Y2ScRh3Ni3In3 (space group Imm2), +1% biaxial strain in the (010) plane by hybrid DFT (HSE06) => calculated energy band gap 0.00 eV
Au2InGaO4 (space group Pnnm) by DFT-PBEsol => calculated energy band gap 0.00 eV
ScTaO₄ (scandium tantalate) (space group I4₁md, no. 109) by GW (G₀W₀@HSE06) => calculated energy band gap 5.35 eV
SrCu2O2 (space group I41/amd), +1.5% biaxial strain in the (001) plane by DFT-PBEsol (remark: doubtful: two programs disagree under PBEsol) => calculated energy band gap 1.78 eV [observed: unstrained SrCu2O2 (I41/amd): band gap 3.34 eV (polycrystal, spectroscopic ellipsometry)]
wurtzite silicon carbide by B1WC => calculated energy band gap 3.18 eV [observed: band gap 3.2 eV (2H)]
Sr₂OPo (space group P4/nmm, no. 129), +3% shear strain between [001] and [110] by RS-DDH => calculated energy band gap 2.95 eV
Ni5SiAs (space group P4/mmm), +1% uniaxial strain along [001] by DFT (LDA) => calculated energy band gap 0.00 eV
Na₂MnSnS₄ (space group I4̄, no. 82), +3% biaxial strain in the (001) plane by SCAN+rVV10 => calculated energy band gap 2.04 eV [observed: unstrained NaSn0.5Mn0.5S2 (alloy, trigonal, R-3m): band gap 0.7 eV]
W2SeO5 (space group I4/mmm) by hybrid DFT (HSE06) => calculated energy band gap 0.00 eV
In₂Ga₂AsP₂Sb (space group P2, no. 3), +1% biaxial strain in the (100) plane by HISS => calculated energy band gap 0.88 eV
LiGeP (space group R3m) by M05 => calculated energy band gap 1.63 eV
Ti₄TaV₃Mn₂ (space group Amm2, no. 38), +3% uniaxial strain along [100] by hybrid DFT (HSE06) => calculated energy band gap 0.00 eV
GaAs (gallium arsenide) (space group P4₂/mnm, no. 136) by AM05 => calculated energy band gap 0.50 eV [observed: GaAs (F-43m): band gap 1.42 eV (300 K)]
Pt₅Au (space group P4/mmm, no. 123), +1.2% biaxial strain in the (001) plane by HSE12 => calculated energy band gap 0.00 eV
LuAg₂GaS₄ (space group I4̄, no. 82) by DFT-PBEsol => calculated energy band gap 1.59 eV
LiGaO₂ (lithium gallate) (space group I4̄2d, no. 122) by DFT (LDA) => calculated energy band gap 3.30 eV [observed: LiGaO2 (Pna21): band gap 5.6 eV (powder, optical band gap)]